First-principles data

MACE-MPA-0 (machine-learned potential) predicts that NbRh3 (Pm-3m, #221) has a mean atomic volume of 15.0 Å^3/atom. In the lab, NbRh3 (Pm-3m) shows a volume of 14.34 Å³/atom (diffraction).